Simulation summary

PBE run on CrVO3 [R3], on the lattice of TiVO3 finished: magnetization M = 0.49 μ_B/atom
PET-OMat-S+D3(BJ) (machine-learned potential) run on SC16 AlAs finished: volume = 20.8 Å³ per atom [observed: AlAs (F-43m): volume = 22.67 Å³/atom (diffraction)]